Simulation summary

According to GGA-PBE, cadmium metastannate (space group R32) ((112̄0)-plane biaxial strain: -1.5%) has an electron effective mass of 0.15 m_e.
At the GGA-PBE level, Sc3YGaN5 (space group R3m) shows an electron effective mass of 0.30 m_e.
At the WC level, strontium titanate (space group Amm2) (in the BaTiO₃ lattice) shows an electron effective mass of 0.90 m_e. In the lab, SrTiO3 (Pm-3m) shows an electron mass of 1.8 mₑ (roughly, a density-of-states mass, at light doping, below 9 K, from the electronic specific heat, on Nb-doped single crystals).
At the SCAN level, ScInN2 (space group P4/mmm) shows an electron effective mass of 0.11 m_e.
At the PBE+SOC level, hexagonal yttrium oxide (space group P3̄m1) (5 GPa) shows an electron effective mass of 0.81 m_e.
According to GGA-PBEsol, LaAs₃O₈ (space group Cm) has an electron effective mass of 1.35 m_e.
According to GFN1-xTB (tight binding), AlB3N3P (space group Pmm2) has an electron effective mass of 0.71 m_e.
At the GGA-PBE level, ordered Ge₀.₂₅Si₀.₇₅O₂ (space group Cmmm) (+2.4% biaxial strain parallel to (001), zero out-of-plane strain) shows an electron effective mass of 0.37 m_e.